First-principles data

## VNbO₅ [Cm, no. 8], at 4 GPa
PBEsol results
volume: 12.6 Å³/atom

## HfTaTiO6 [Imm2]
PBEsol results
volume: 10.0 Å³/atom

## AlGaAsSb [R3m, no. 160]
PET-MAD-S 1.6 (machine-learned potential) results
volume: 25.8 Å³/atom

## InCu₂Fe₂Mn [Cmc2₁, no. 36]
PBE results
volume: 14.0 Å³/atom

## SnS₂ [Fd-3m, no. 227], -0.8% uniaxial strain along [111]
PBEsol results
volume: 23.0 Å³/atom

## CoB [Pnma], -2.4% uniaxial strain along [100]
PBEsol results
volume: 7.5 Å³/atom
experimental value: unstrained CoB (Pnma): volume = 7.86 Å³/atom (diffraction)

## VTiGe₂Si₂ [F222, no. 22]
PBEsol results
volume: 14.0 Å³/atom

## CuKH₃ [I4/mcm, no. 140], -2.4% uniaxial strain along [110]
r2SCAN results
volume: 12.0 Å³/atom

## Ba2HfZrO6 [P4/mmm]
PET-MAD-S 1.6 (machine-learned potential) results
volume: 14.7 Å³/atom

## Ni₄CoSi₁₀ [R-3m, no. 166], -1% uniaxial strain along [0001]
MACE-MPA-0 (machine-learned potential) results
volume: 13.3 Å³/atom

## Th₃B₂C₃ [P2/m, no. 10], -2% uniaxial strain along [001]
PBEsol results
volume: 15.2 Å³/atom

## Zn₃SiO₅ [R3m, no. 160]
SevenNet-l3i5 (machine-learned potential) results
volume: 11.8 Å³/atom

## Al5P3As2 [R3m], +4.5% biaxial strain in the (0001) plane
GFN1-xTB (tight binding) results
volume: 22.9 Å³/atom

## Pt₅Mo [Cm, no. 8], +1% biaxial strain in the (001) plane
LDA results
volume: 14.8 Å³/atom

## TiRuNi2Si8 [P2/m], at 4 GPa
PET-OMat-S (machine-learned potential) results
volume: 14.2 Å³/atom

## beta-V₂N [P-31m, no. 162], -0.5% uniaxial strain along [11-20]
GFN1-xTB (tight binding) results
volume: 10.3 Å³/atom